Calculated properties

## magnesium chromite [Cmcm]
vdW-DF3-opt2 results
bulk elastic modulus: 195 GPa
observed: bulk modulus = 185.4 GPa (with its pressure derivative fixed at 4, by x-ray diffraction under pressure)

## rock-salt cesium fluoride
PBEsol results
bulk elastic modulus: 26 GPa
observed: bulk modulus = 23.89 GPa (NaCl structure, 298 K, from single-crystal elastic constants)